Calculated properties

Formula; Symmetry; System; Functional; Remark; Net moment [μB per atom]; lab value
hexagonal Ni3Co3Al2; P-6m2; -; vdW-DF2; -; 0.6; -
orthorhombic ZrTiCr2Fe2; Amm2; (010) plane strained biaxially by -3%; PBE; -; 0.2; -
cubic Mn3CuZn4; Im-3m; (111) plane strained biaxially by -3%; LDA; -; 0.0; -
tetragonal Sr2MoCrO6; P4/mmm; -; LDA; not the ground state; 0.2; -
rhombohedral FeNi3Zn3O8; R-3m; -; r2SCAN; -; 0.1; -
rhombohedral Lu5Mn6Co13; R-3m; -; PBE; -; 1.0; -
rhombohedral FeZnTe2; R3m; -; LDA; not the ground state; 0.8; -
trigonal Co7GeSi; P3m1; -; SCAN; -; 1.2; -
FePtPd6; P4/mmm; on the lattice of FePtNi6; RPBE; -; 0.5; -
rhombohedral HgMnSeTe; R-3m; -; rSCAN; -; 0.8; -
tetragonal SrMn2F8; I422; -; r2SCAN; -; 0.0; -
orthorhombic MnNi2Au; Pmm2; -; PBE; -; 1.2; -
monoclinic SnReS2Se2; Cm; -; LDA; -; 0.1; -
Sr2ZrRuO6; I4/m; -; r2SCAN; -; 0.2; -
tetragonal ZrNb2Co9; I4/mmm; -; PBE; -; 0.6; -
tetragonal Fe2Co2N; P4/mmm; at a pressure of 2.5 GPa; PBE; -; 1.6; -
tetragonal Mn2TlS2; I4/mmm; -; PBEsol; -; 0.3; -
LaCuCr3O8; P3m1; -; PBE+U; -; 0.5; -
trigonal VSTe; P-3m1; -; PBE+D3(BJ); -; 0.2; -
TiCrSe2; P-3m1; on the lattice of TiCrS2; PBE; doubtful; 0.7; -
tetragonal Sr2RuTaO6; P4/mmm; +2.25% strain along the [110] axis, no transverse cell relaxation; PBEsol; -; 0.1; -
cubic NiTiF6; Fm-3m; at the lattice parameters of NiZrF6; B3LYP; -; 0.2; -
tetragonal WMoCo6; P4/mmm; -; PBEsol; -; 0.2; -
stannite Cu2MnSnS4; I-42m; -; PBEsol; -; 0.6; saturation moment per atom = 0.5875 μB (in a saturating field, 1.4 K, vibrating-sample magnetometry)